1. RuFe2ZnC (space group P4/mmm), +1.2% uniaxial strain along [001]: mBEEF net magnetization 0.8 μ_B/atom
2. Ag2AuPd (space group P-3m1, No. 164): r²SCAN (remark: doubtful: two programs disagree under PBEsol) ρ_calc 10.74 g/cm^3
3. Co4Nb5Ni2Ta (space group Imm2, No. 44): r²SCAN near-Fermi-level density of states (DOS, window half-width ≈ 0.4 eV) 0.748 states/eV per atom, spin polarization near the Fermi level 20.05 %, maximum atom-resolved spin moment 1.343 μB
4. Mg3S2Te (space group P-3m1): PBE0 calculated lowest direct band-gap energy E_dir 2.460 eV
5. Ga3MnY2Zn4 (space group P-4m2, No. 115): SCAN near-Fermi-level density of states (DOS, window half-width ≈ 0.2 eV) 0.344 states/eV per atom, spin polarization near the Fermi level -4.47 %, maximum atom-resolved spin moment 3.889 μB
6. Re4FeAl5 (space group P4/mmm): r²SCAN cell volume per atom 14 Å3/atom
7. As2Pb2Po2S3 (space group P-3m1, No. 164): DFT-LDA E_f -0.3 eV/atom
8. As3HfSc2 (space group I4/mmm, No. 139): DFT-LDA (remark: doubtful: it includes the strain energy of another functional's geometry) E_f -1.3 eV/atom
9. Pb2Se6Te (space group P-31m, No. 162): HSE12 calculated energy band gap 0.0 eV
10. silicon diselenide (space group P-3m1, No. 164), +0.75% biaxial strain in the (0001) plane: DFT-LDA (remark: doubtful: the gap is so narrow that the bands may be inverted) direction-averaged hole mass m_h (harmonic mean) 0.351 mₑ
11. Mo5N7VZr (space group R3m, No. 160): MACE-MPA-0 (machine-learned potential) cell volume per atom 11 Å3/atom
12. baddeleyite-type TiO2 (space group P21/c): r²SCAN cell volume per atom 10 Å3/atom; vs experiment: volume 8.68 Å³/atom (diffraction)
13. Pt5Ru (space group C2/m, No. 12), at 16 GPa: r²SCAN K_0 365 GPa
14. barium orthovanadate (space group R-3m, No. 166), +1% biaxial strain in the (0001) plane: PET-OMat-S (machine-learned potential) cell volume per atom 17 Å3/atom; vs experiment: unstrained Ba3V2O8 (R-3m): volume 15.79 Å³/atom (diffraction)
15. cubic perovskite NbO3Sr (space group Pm-3m, No. 221): rSCAN near-Fermi-level density of states (DOS, window half-width ≈ 0.2 eV) 0.245 states/eV per atom
16. MgAl10O16 (space group R3m), +1.6% uniaxial strain along [1-100]: G0W0+BSE 589 nm refractive index with excitonic contributions included 1.717; vs experiment: unstrained MgAl10O16 (spinel, Fd-3m): refractive index 1.729 (at 589 nm, synthetic, MgO.5Al2O3)
17. Pt5Ga3 (space group Pbam): r²SCAN cell volume per atom 15 Å3/atom; vs experiment: Pt5Ga3 (Cmmm): volume 14.74 Å³/atom (diffraction)
18. Pb2SbSeTe2 (space group Pm, No. 6): WC near-Fermi-level density of states (DOS, window half-width ≈ 0.4 eV) 0.300 states/eV per atom
19. ScPd5Al4 (space group P4/mmm): PET-OMat-S (machine-learned potential) E_f -0.9 eV/atom
20. K4NbO12Ta3 (space group Im-3m, No. 229): r²SCAN calculated lowest direct band-gap energy E_dir 2.422 eV
21. titanium nitride (space group P-6m2, No. 187), on the lattice of MoN: r²SCAN+SOC net magnetization 0.4 μ_B/atom
22. Cd3Pb2S4Se (space group R3m, No. 160): PET-MAD-S 1.6 (machine-learned potential) (remark: without LO-TO splitting) top zone-centre optical mode 290 cm⁻¹
23. cubic antiperovskite Ca3GeO (space group Pm-3m, No. 221): B1WC calculated energy band gap 0.6 eV; vs experiment: Ca3GeO (Imma): band gap 0.8 eV (powder, diffuse reflectance)
24. Co4Ge3Nb4Si (space group P-43m, No. 215): PET-OMat-S (machine-learned potential) lowest zone-center optical phonon frequency (negative if imaginary) 135.1 cm⁻¹